Computed values

[hybrid DFT (HSE06)] NaCa₂Sb (R3̄m): computed Eg = 0.00 eV
[r2SCAN, averaged at 300 K] KZn₄P₃ (R3̄m): mean hole effective mass mh* = 0.51 m_0
[DFT (r2SCAN)] disodium tellurate (Pbam): E_f = -1.55 eV atom⁻¹ [measured: Na2TeO4 (phase not stated): formation enthalpy = -1270.7 kJ/mol (298 K)]
[DFT (r2SCAN)] KBrF4 (I4/mcm): E_f = -1.74 eV atom⁻¹ [measured: formation enthalpy = -967.4 kJ/mol, or -1.671 eV/atom (quoted from Shagalov's 2010 dissertation)]
[r2SCAN+rVV10] CsPbPS₄ (Pnma) (remark: without LO-TO splitting): highest Γ-point phonon frequency = 570 cm^-1
[DFT (r2SCAN)] NaCu2NbS4 (Ama2): E_f = -0.89 eV atom⁻¹
[r2SCAN, from the Fermi surface] CaPdCd (Pnma): average plasma frequency ωp = 4.69 eV
[r2SCAN+rVV10] Rb₃Mg₃H₂F₇ (Pmmm): density = 3.87 g cm⁻³, cohesive energy (E_coh) = 4.12 eV atom⁻¹
[DFT (r2SCAN)] LaLuCd₂In₂ (P3m1): total magnetic moment per atom = 0.00 μ_B/atom
[DFT (r2SCAN)] LiBa₂CuH₆ (Fm3̄m): electron band mass = 0.50 m_0
[DFT (r2SCAN)] ThCuSn (P-6m2): density = 9.63 g cm⁻³, cohesive energy (E_coh) = 4.87 eV atom⁻¹
[r2SCAN+rVV10] TbThPbBi (F4̄3m) (remark: 4f levels left out): computed Eg = 0.00 eV
[DFT (PBEsol)] LiPdCuBe (P4/nmm): computed Eg = 0.00 eV
[r2SCAN+rVV10] RhBi₂ (C2/m): density = 10.55 g cm⁻³, energy above the convex hull of competing phases = 356 meV/atom, cohesive energy (E_coh) = 3.48 eV atom⁻¹, density of states at the Fermi level = 0.67 per eV per atom [measured: RhBi2 (α, P21/c): density = 12.06 g/cm³ (powder, 293 K, annealed at 250 C, immersion in CCl4)]
[DFT (PBE)] SrBi (P6₃/mmc): V/N = 40.4 Å³/atom
[DFT (r2SCAN)] SnF3 (R-3): E_f = -2.58 eV atom⁻¹
[DFT (r2SCAN)] perovskite-type rubidium niobate (Amm2): density = 5.45 g cm⁻³, energy above the convex hull of competing phases = 28 meV/atom, cohesive energy (E_coh) = 5.84 eV atom⁻¹
[DFT (r2SCAN)] KLiZnO₂ (C2/m): V/N = 13.2 Å³/atom
[hybrid DFT (HSE06)] gallium(II) selenide (Pnnm): total magnetic moment per atom = 0.00 μ_B/atom
[DFT (r2SCAN)] BaNiSn₃ (I4mm): density = 7.16 g cm⁻³, energy above the convex hull of competing phases = 12 meV/atom, cohesive energy (E_coh) = 3.75 eV atom⁻¹, density of states at the Fermi level = 0.35 per eV per atom
[DFT (r2SCAN)] YTh₂Pd₂ (R3̄): V/N = 25.9 Å³/atom
[hybrid DFT (HSE06)] Ba3CuZnSb3 (R3): computed direct gap Eg^dir = 1.19 eV
[G0W0 from r2SCAN (with r2SCAN's spin-orbit coupling added)] Li₂SnSiS₄ (Cm): computed direct bandgap Eg,dir (G0W0 with SOC) = 3.18 eV, computed energy of the minimum direct gap above Eg in G₀W₀ with SO coupling = 0.05 eV
[r2SCAN+rVV10] Rb₄ZnSb₂ (R3̄m): E_f = -0.54 eV atom⁻¹
[DFT (r2SCAN)] fergusonite LaNbO4 (C2/c): optical dielectric constant = 4.41, lowest zone-center optical phonon frequency = 92 cm^-1, maximum zone-center phonon frequency with LO-TO splitting = 827 cm^-1
[r2SCAN+rVV10] YAg3Sc2S6 (P-31m): total magnetic moment per atom = 0.00 μ_B/atom
[hybrid DFT (HSE06)] aluminum orthovanadate (C2/m): computed direct gap Eg^dir = 3.92 eV
[r2SCAN+rVV10] Rb3AgSn4 (Pmmn): V/N = 38.7 Å³/atom
[DFT (r2SCAN)] LuYCu₂Sn₂ (P3m1): density = 8.30 g cm⁻³, energy above the convex hull of competing phases = 8 meV/atom, cohesive energy (E_coh) = 4.43 eV atom⁻¹, density of states at the Fermi level = 0.12 per eV per atom
[the learned potential PET-MAD, at its own relaxed structure and not DFT's] InNb2O2I4 (Pmm2): volume after relaxation with a machine learning potential = 28.86 Å³/atom, MLIP formation energy (MLIP-relaxed structures) = -1.223 eV atom⁻¹, ΔE_MLIP vs. competing phases (all phases MLIP-relaxed) = 136 meV/atom
[r2SCAN+rVV10] calcium dibromide (Pmmn), without spin polarization: E_f = -2.24 eV atom⁻¹ [measured: CaBr2 (Pnnm): formation enthalpy = -682.8 kJ/mol]
[DFT (r2SCAN)] CsTh2Te6 (Immm): hyperbolic bandwidth = 1.14 eV, C* value in CIELAB colour space = 5, CIELAB lightness = 62, CIELAB red–green component = 5, CIE b* = -2, lowest of the three principal plasma energies = 0.13 eV